orthorhombic BaSrBr2I2 (#74) | optB86b-vdW (remark: doubtful: it includes the strain energy of another functional's geometry) | E_f -2.33 eV per atom
Cs4Li4PoTe3 (I4mm) | r2SCAN+D3(BJ) (remark: doubtful: it includes the strain energy of another functional's geometry) | E_f -1.24 eV per atom
cubic MgTaCu4 (#216) | PBEsol | E_f 0.09 eV per atom
monoclinic LaGaSeS (#6) | r²SCAN | E_f -1.63 eV per atom
InGaSbN (P4/nmm) | HSE06 | E_f 0.50 eV per atom
Heusler TaRu2Al | BEEF-vdW | E_f -0.74 eV per atom
trigonal Ge11C5 (#156) | vdW-DF-cx (remark: doubtful: it includes the strain energy of another functional's geometry) | E_f 1.04 eV per atom
trigonal GaAl3As4 (#156) | rev-vdW-DF2 | E_f -0.44 eV per atom
Co2MnSn (Fm-3m) | RPA@PBEsol (remark: doubtful: it includes the strain energy of another functional's geometry) | E_f -0.17 eV per atom; vs expt.: formation enthalpy = -62.5 kJ/mol (give or take 0.029, at 298 K, by direct synthesis calorimetry)
tetragonal SrHfPd2Al (#119) | rVV10 | E_f -0.58 eV per atom
perovskite Ti3AlC | PBEsol | E_f -0.65 eV per atom
hexagonal ZrAuIn (#186) | PET-OMAD-S (machine-learned potential) | E_f -0.49 eV per atom